Compound  Symmetry  Case  lab value  Method  Remark  Calculated electronic band gap [eV]
ZrGaSe  P4/nmm, tetragonal  -  -  r2SCAN+rVV10  -  0.00
scheelite-type VScO4  I41/a, tetragonal  -  VScO4 (I41/amd): optical gap = 3.49 eV (77 K, lowest band of the luminescence excitation spectrum)  an optimally tuned hybrid  -  4.16
Ta2Bi2CaO9  Cmc21, orthorhombic  -  -  an optimally tuned hybrid with spin-orbit coupling  -  4.60
Be4CdTe5  I-4, tetragonal  start: r²SCAN  -  GW (G0W0 from r2SCAN)  -  3.36
davemaoite (CaSiO3)  Pm-3m, cubic  -  -  GW (G0W0 from r2SCAN)  -  7.12
TiPb3O5  P4mm, tetragonal  -  -  HSE06  -  2.11
La2SiO4Se  Pbcm, orthorhombic  -  -  an optimally tuned hybrid with spin-orbit coupling  -  4.54
ordered Hg0.8Cd0.2Te0.2Se0.8  I-4, tetragonal  -  -  HSE06  without spin-orbit coupling  0.12
CeNa2O3  C2/c, monoclinic  -  -  HSE06  -  4.36
AlAgSiTe4  I-4, tetragonal  -  -  HSE06  -  1.79
ordered MgSn0.5Ge0.5N2  Pmn21, orthorhombic  -  -  HSE06  -  2.73
cubic antiperovskite SnCa3N  -  -  -  HSE06  -  0.00
NbTi3N2  Cmcm, orthorhombic  -  -  HSE06  -  0.00
LaSc7In24S48  R3  -  -  r2SCANh  -  2.40
IrFeBr6  P-31c, trigonal  -  -  HSE06  -  1.90
NbCu2KS4  Ama2, orthorhombic  -  -  r2SCAN  -  1.94